Calculated properties

At the r2SCAN+D3 level, Ba3MgSb2O9 [P63/mmc] shows a volume of 14.2 Å³/atom. In the lab, it shows a volume of 14.21 Å³/atom (diffraction).
At the BEEF-vdW level, I3KO13V2 [Ima2] shows a volume of 16.5 Å³/atom. When it is measured, the volume is 15.30 Å³/atom (293 K, diffraction).